{"compound": "Al₂B₃P₄As", "space_group": "R3m, rhombohedral", "method": "SevenNet-l3i5 (machine-learned potential)", "bulk modulus [GPa]": 105}
{"compound": "stannite copper manganese tin sulfide", "space_group": "I-42m, tetragonal", "method": "r²SCAN", "magnetic moment [μB/atom]": 0.6, "measured": "saturation moment per atom 0.5875 μB (in a saturating field, 1.4 K, vibrating-sample magnetometry)"}
{"compound": "Co-Pd-Ni compound CoPd₂Ni₆", "space_group": "C2/m, monoclinic", "method": "GGA-PBEsol", "magnetic moment [μB/atom]": 0.7}
{"compound": "NaRhF₆ (sodium rhodium fluoride)", "space_group": "R-3, rhombohedral", "system": "(0001) in-plane biaxial strain of +1%", "method": "WC", "density of states within about 0.2 eV of the Fermi level [states/eV per atom]": 0.857, "spin polarisation near the Fermi level [%]": -99.98, "largest spin moment on one atom [μB]": 1.114}
{"compound": "Hf-Mn-Fe-Co compound Hf₄Mn₂Fe₃Co₃", "space_group": "P-1, triclinic", "method": "r²SCAN", "magnetic moment [μB/atom]": 1.1}
{"compound": "Co-Cu-In compound CoCuIn", "space_group": "I4mm, tetragonal", "system": "at 8 GPa", "method": "BEEF-vdW", "density of states within about 0.2 eV of the Fermi level [states/eV per atom]": 0.637, "mean Fermi velocity [10⁵ m/s]": 3.158}
{"compound": "Al4Ti3O12", "space_group": "R-3", "method": "HSE06", "density [g/cm³]": 4.180, "mean distance to the nearest neighbour [Å]": 1.864, "lattice constant a [Å]": 4.837, "lattice constant c [Å]": 26.09, "mean distance from the Al site to its first shell of neighbours [Å]": 2.077}
{"compound": "η-AuSn₄", "space_group": "Ccce, orthorhombic", "method": "HSE06", "volume [Å³/atom]": 25, "measured": "AuSn4 (Aea2): volume 24.84 Å³/atom (diffraction)"}
{"compound": "NaLiV₂Se₃S", "space_group": "C2/m, monoclinic", "system": "(001) in-plane biaxial strain of +1.5%", "method": "HSE06", "longest distance from V to its first shell of neighbours [Å]": 2.499, "strain normal to the (001) plane [%]": -0.688}
{"compound": "Ta2Ti5", "space_group": "C2/m", "method": "r²SCAN", "density [g/cm³]": 8.168, "mean distance to the nearest neighbour [Å]": 2.736, "lattice constant a [Å]": 9.735, "lattice constant b [Å]": 4.627, "lattice constant c [Å]": 5.446, "β of the conventional cell [°]": 94.91}
{"compound": "FeSnSi₂ (iron tin silicide)", "space_group": "Cmcm, orthorhombic", "method": "vdW-DF-cx", "remark": "doubtful: it includes the strain energy of another functional's geometry", "formation energy [eV/atom]": 0.0}
{"compound": "chalcopyrite silver gallium sulfide", "space_group": "I-42d, tetragonal", "method": "GLLB-SC", "electron effective mass [m_e]": 0.18}